- Zn5Ni4As4(310) slab in P-43m, without spin polarization: r2SCAN surface energy 0.73 J/m²
- alpha-MoO3: r2SCAN heat of formation -2.04 eV per atom [observed: formation enthalpy -745.3 kJ/mol (298 K, Kubaschewski thermochemical tables)]